First-principles data

When Li3Ag3Sn2 (Pmm2) (-1% biaxial strain in the (001) plane) is calculated with PET-OMAD-S (machine-learned potential), the mean atomic volume is 17.1 Å^3/atom.
We ran PET-OMAD-S (machine-learned potential) on MgZn3O4 (I-42m) and found that its mean atomic volume is 11.8 Å^3/atom.
We ran PET-OMat-S (machine-learned potential) on AuPdSn2 (P-3m1) and found that its mean atomic volume is 22.2 Å^3/atom.
When TiW₃ (C2/m, No. 12) (under uniaxial strain of -1% in the [010] direction) is calculated with DFT (PBEsol), the mean atomic volume is 15.5 Å^3/atom.
When WHfSe₂Te₂ (P6̄m2, No. 187) (under uniaxial strain of +1% in the [112̄0] direction) is calculated with PBE+D3(BJ), the mean atomic volume is 22.9 Å^3/atom.
We ran DFT (PBE) on Nb₃Mn₄RuC₂ (P4/mbm, No. 127) and found that its mean atomic volume is 12.0 Å^3/atom.
We ran DFT-LDA on Ag₃CuCl₂Br₂ (R3̄m, No. 166) (under 2 GPa pressure) and found that its mean atomic volume is 18.7 Å^3/atom.
When c-boron nitride (under 3 GPa pressure) is calculated with DFT (PBE), the mean atomic volume is 5.9 Å^3/atom. Experimentally, BN (F-43m) at ambient pressure has a volume of 5.91 Å³/atom (diffraction).
When fluorite-type nickel disilicide is calculated with DFT (PBE), the mean atomic volume is 13.4 Å^3/atom. In experiments on NiSi2 (Fm-3m), the volume is 13.17 Å³/atom (diffraction).
We ran DFT (PBEsol) on Fe7Pt8Ni (Cmmm) and found that its mean atomic volume is 13.3 Å^3/atom.
When silica (SiO₂) (P6₂22, No. 180) ((101̄0)-plane biaxial strain: -2%) is calculated with BKS (force field), the mean atomic volume is 13.6 Å^3/atom. When unstrained SiO2 (P6222) is measured, the volume is 13.23 Å³/atom (diffraction).
When Co₃NiSiGe (Pm, No. 6) is calculated with DFT (PBE), the mean atomic volume is 11.2 Å^3/atom.
When Pd2RuNiGe2 (P-6m2) (at 2.5 GPa) is calculated with PET-OMat-S (machine-learned potential), the mean atomic volume is 14.0 Å^3/atom.
We ran DFT (PBEsol) on Ge₃Si₂C (Imm2, No. 44) and found that its mean atomic volume is 17.6 Å^3/atom.
We ran MACE-MPA-0 (machine-learned potential) on Ge5SiN8 (I-4) and found that its mean atomic volume is 11.4 Å^3/atom.
We ran PET-OMAD-S (machine-learned potential) on cubic SrTiO3 (Pm-3m) (-1.6% uniaxial strain along [111]) and found that its mean atomic volume is 11.7 Å^3/atom. In experiments on unstrained SrTiO3 (Pm-3m), the volume is 11.91 Å³/atom (diffraction).